Simulation summary

| formula | space group | system | theory | remark | result | experiment |
|---|---|---|---|---|---|---|
| ScPdNiGa intermetallic | P6_3mc | - | PET-OMat-S (machine-learned potential) | without LO-TO splitting | highest zone-center phonon 224 cm-1 | - |
| titanium sulfide (TiS3) | P2_1/m | +1.8% [100]/[010] shear strain | HSE06+D3 | - | calculated smallest direct gap 1.042 eV; energy relative to the unstrained cell 0.700 meV/atom; shear stress 0.661 GPa | unstrained TiS3 (P21/m): band gap 1.07 eV (optical absorption) |